DFT results

* vysotskite (PdS): MS2 formation energy from the elements -0.4 eV/atom [measured: formation enthalpy = -75 kJ/mol, or -0.39 eV/atom (298 K, thermochemical tables)]
* AlB2-type ScB2: revPBE bulk modulus B0 184 GPa [measured: bulk modulus = 196 GPa (powder, high-pressure X-ray diffraction)]
* cubic perovskite LiBaF3: revPBE+D3 formation energy from the elements -3.5 eV/atom
* 2H-MoSe2 in P6_3/mmc, No. 194, on the r2SCAN+rVV10 structure: B3LYP (remark: it relaxed far from the starting structure) calculated lowest direct bandgap 2.24 eV [measured: smallest direct gap = 1.69 eV (2H, single crystal, 77 K, A exciton series limit, E perpendicular to c, exciton absorption series)]
* fluorite-type PbF2: OFR2 atomic volume 17 Å^3/atom [measured: volume = 17.46 Å³/atom (diffraction)]
* cubic TlCl in Pm-3m, No. 221: r²SCANh optical dielectric constant 4.77 [measured: electronic permittivity = 5.19]
* rock-salt VN: r²SCANh calculated lowest direct bandgap 1.10 eV
* tetragonal Li2B4O7 in I4_1cd, No. 110: optB88-vdW lattice parameter along the a axis 9.475 Å, unit cell dimension c 10.366 Å [measured: a = 9.477, c = 10.286 Å (tetragonal)]
* half-Heusler HoNiSb: r²SCAN+D3 lattice parameter along the a axis 6.252 Å [measured: a = 6.29 Å (diffraction)]
* hexagonal Pd2Si in P-62m, No. 189: OFR2 speed of sound for longitudinal waves 5.30 km s⁻¹, shear wave velocity 2.38 km s⁻¹, Debye temperature 324 K [measured: Debye temperature = 337 K (calorimetric, low-temperature specific heat)]
* triclinic KAg2SbS3 in P-1, No. 2, on the r2SCAN structure: DD-RSH-CAM with spin-orbit coupling calculated lowest direct bandgap 3.15 eV
* tetragonal Sr2CdGe2OS6 in P-42_1m, No. 113: rev-vdW-DF2 lattice parameter along the a axis 9.643 Å, unit cell dimension c 6.206 Å [measured: a = 9.592 Å (tetragonal)]